| crystal | space group | case | theory | remark | result | experimental value |
|---|---|---|---|---|---|---|
| monoclinic TiW2TaC4 | C2/m, no. 12 | - | DFT (r2SCAN) | - | lattice parameter a 10.27 angstrom; unit cell dimension b 3.087 angstrom; c lattice constant 5.386 angstrom; density 12.71 g/cm³; nearest-neighbor distance averaged over all atoms 2.158 angstrom; interaxial angle β in the conventional cell 99.45 degrees | - |
| trigonal TaNb6WC4 | P3m1, no. 156 | at 2 GPa | DFT (r2SCAN) | - | lattice parameter a 3.113 angstrom; c lattice constant 19.65 angstrom; density 9.769 g/cm³; nearest-neighbor distance averaged over all atoms 2.177 angstrom; shortest Ta–X distance (X in the first shell) 2.179 angstrom; longest Ta–neighbour distance in the first coordination sphere 2.179 angstrom | - |
| rhombohedral Ti7Sn4 | R-3m, no. 166 | - | DFT-PBEsol | - | lattice parameter a 5.634 angstrom; c lattice constant 22.10 angstrom; density 6.642 g/cm³; nearest-neighbor distance averaged over all atoms 2.755 angstrom | - |
| monoclinic Mo2Ru7Co3 | Pm, no. 6 | - | DFT (r2SCAN) | - | lattice parameter a 4.616 angstrom; unit cell dimension b 2.699 angstrom; c lattice constant 12.65 angstrom; density 11.34 g/cm³; nearest-neighbor distance averaged over all atoms 2.586 angstrom; interaxial angle β in the conventional cell 90.20 degrees | - |
| trigonal ordered Sn0.5Ge0.125Si0.375 | P3m1, no. 156 | - | DFT (r2SCAN) | - | lattice parameter a 4.212 angstrom; c lattice constant 14.27 angstrom; density 4.784 g/cm³; nearest-neighbor distance averaged over all atoms 2.568 angstrom | - |
| tetragonal Tl4O5Te | I4/m, no. 87 | - | DFT (r2SCAN) | - | lattice parameter a 9.665 angstrom; c lattice constant 3.961 angstrom; density 9.200 g/cm³; nearest-neighbor distance averaged over all atoms 2.188 angstrom | - |
| C4H6S4 | P21/c | - | r2SCAN+D3(BJ) | - | lattice parameter a 3.863 angstrom; unit cell dimension b 11.51 angstrom; c lattice constant 8.033 angstrom; density 1.716 g/cm³; nearest-neighbor distance averaged over all atoms 1.318 angstrom; interaxial angle β in the conventional cell 98.65 degrees | a = 3.986, b = 11.753, c = 8.154 Å (293 K, diffraction, on the paper's own axes) |
| alpha-CF4 | - | - | HSE06+D3 | doubtful: two programs disagree under rVV10 | lattice parameter a 8.516 angstrom; unit cell dimension b 4.311 angstrom; c lattice constant 8.396 angstrom | a = 8.435, b = 4.32, c = 8.48 Å (diffraction, on the paper's own axes) |
| rhombohedral Nb4Mo2Co7 | R3m, no. 160 | +3.6% (0001) biaxial strain | DFT-PBEsol | - | lattice parameter a 4.938 angstrom; c lattice constant 24.90 angstrom; density 9.248 g/cm³; nearest-neighbor distance averaged over all atoms 2.465 angstrom; shortest Nb–X distance (X in the first shell) 2.501 angstrom; longest Nb–neighbour distance in the first coordination sphere 3.114 angstrom | - |
| α-Ta3Ge | - | - | DFT (r2SCAN) | - | lattice parameter a 10.36 angstrom; c lattice constant 5.161 angstrom; density 14.76 g/cm³; nearest-neighbor distance averaged over all atoms 2.625 angstrom; shortest Ge–X distance (X in the first shell) 2.624 angstrom; longest Ge–neighbour distance in the first coordination sphere 2.925 angstrom | a = 10.342, c = 5.153 Å (Fe3P type, X-ray powder diffraction), density 14.83 g/cm³ (Fe3P type, X-ray density, X-ray powder diffraction) |
| CrGaB2O6 | R-3 | +1.5% uniaxial strain along [0001] | DFT-PBEsol | - | lattice parameter a 4.568 angstrom; c lattice constant 14.38 angstrom; density 4.587 g/cm³; nearest-neighbor distance averaged over all atoms 1.505 angstrom; shortest Cr–X distance (X in the first shell) 1.993 angstrom; longest Cr–neighbour distance in the first coordination sphere 1.993 angstrom | - |
| orthorhombic ordered In0.4Al0.6P0.2As0.8 | Imm2, no. 44 | +2% (001) biaxial strain | DFT-PBEsol | - | lattice parameter a 4.177 angstrom; unit cell dimension b 4.188 angstrom; c lattice constant 28.30 angstrom; density 4.301 g/cm³; nearest-neighbor distance averaged over all atoms 2.492 angstrom; shortest Al–X distance (X in the first shell) 2.423 angstrom | - |
| 2H-NbS2 | P63/mmc, no. 194 | +0.75% [1-100] uniaxial strain | r2SCAN+D3(BJ) | - | lattice parameter a 3.347 angstrom; c lattice constant 11.92 angstrom; density 4.532 g/cm³; nearest-neighbor distance averaged over all atoms 2.470 angstrom; shortest S–X distance (X in the first shell) 2.470 angstrom; longest S–neighbour distance in the first coordination sphere 2.475 angstrom | unstrained NbS2 (2H, P63/mmc): a = 3.31, c = 11.89 Å; unstrained NbS2 (hexagonal, P63/mmc): density 4.41 g/cm³ |
| rhombohedral Mn2Pd4InSn | R-3m, no. 166 | spin-unpolarized | DFT-PBEsol | - | lattice parameter a 4.388 angstrom; c lattice constant 21.67 angstrom; density 10.61 g/cm³; nearest-neighbor distance averaged over all atoms 2.645 angstrom | - |
| Mn3NbZn8 | P3m1 | at 5 GPa | DFT (r2SCAN) | - | lattice parameter a 4.912 angstrom; c lattice constant 8.005 angstrom; density 7.752 g/cm³; nearest-neighbor distance averaged over all atoms 2.549 angstrom; shortest Mn–X distance (X in the first shell) 2.798 angstrom; longest Mn–neighbour distance in the first coordination sphere 3.064 angstrom | - |
| trigonal ordered Cd0.5Hg0.5S0.5Se0.5 | P3m1, no. 156 | - | DFT-PBEsol | - | lattice parameter a 4.237 angstrom; c lattice constant 6.911 angstrom; density 6.552 g/cm³; nearest-neighbor distance averaged over all atoms 2.563 angstrom | - |
| hexagonal NbTe2 | P-6m2, no. 187 | - | r2SCAN+D3(BJ) | - | lattice parameter a 3.688 angstrom; c lattice constant 27.14 angstrom; density 7.231 g/cm³; nearest-neighbor distance averaged over all atoms 2.795 angstrom; shortest Te–X distance (X in the first shell) 2.788 angstrom; longest Te–neighbour distance in the first coordination sphere 2.802 angstrom | NbTe2 (monoclinic, distorted octahedral, C2/m): density 7.37 g/cm³ |
| monoclinic Co2NiCu2 | C2/m, no. 12 | -2% [010] uniaxial strain | DFT-PBEsol | - | lattice parameter a 8.252 angstrom; unit cell dimension b 2.417 angstrom; c lattice constant 6.101 angstrom; density 9.441 g/cm³; nearest-neighbor distance averaged over all atoms 2.395 angstrom; shortest Co–X distance (X in the first shell) 2.361 angstrom | - |
| rhombohedral Co2CrGaO6 | R3, no. 146 | +1.6% (0001) biaxial strain | DFT-PBEsol | - | lattice parameter a 4.934 angstrom; c lattice constant 12.94 angstrom; density 6.127 g/cm³; nearest-neighbor distance averaged over all atoms 1.919 angstrom; shortest Cr–X distance (X in the first shell) 1.942 angstrom; longest Cr–neighbour distance in the first coordination sphere 1.969 angstrom | - |
| Nb3Ru | Pm-3n | +1% uniaxial strain along [111] | DFT (r2SCAN) | - | lattice parameter a 5.146 angstrom; density 9.258 g/cm³; nearest-neighbor distance averaged over all atoms 2.646 angstrom; shortest Nb–X distance (X in the first shell) 2.573 angstrom; longest Nb–neighbour distance in the first coordination sphere 3.173 angstrom; mean transverse strain ε_trans -0.371 % | - |
| tetragonal AuAg4 | I4/m, no. 87 | - | DFT (r2SCAN) | - | lattice parameter a 6.478 angstrom; c lattice constant 4.129 angstrom; density 12.04 g/cm³; nearest-neighbor distance averaged over all atoms 2.893 angstrom | - |
| γ-Li3PO4 | - | +1% (010) biaxial strain | DFT (r2SCAN) | - | lattice parameter a 10.55 angstrom; unit cell dimension b 6.041 angstrom; c lattice constant 4.955 angstrom; density 2.436 g/cm³; nearest-neighbor distance averaged over all atoms 1.689 angstrom; shortest O–X distance (X in the first shell) 1.542 angstrom | Li3PO4 (Pnma): a = 10.53, b = 6.12, c = 4.93 Å (diffraction, on the paper's own axes); unstrained Li3PO4 (orthorhombic (S1_2), Pnma): density 2.45 g/cm³ |
| triclinic C8H28F6N2O4V2 | P-1, no. 2 | - | r2SCAN+D3(BJ) | - | lattice parameter a 6.893 angstrom; unit cell dimension b 8.008 angstrom; c lattice constant 8.934 angstrom; density 1.682 g/cm³; nearest-neighbor distance averaged over all atoms 1.209 angstrom; shortest H–X distance (X in the first shell) 0.985 angstrom | a = 7.012, b = 8.119, c = 9.047 Å (single crystal, single-crystal X-ray diffraction, on the paper's own axes) |
| rhombohedral Sc2TiVO6 | R3, no. 146 | - | DFT (r2SCAN) | not the ground state | lattice parameter a 5.208 angstrom; c lattice constant 14.01 angstrom; density 4.312 g/cm³; nearest-neighbor distance averaged over all atoms 2.002 angstrom | - |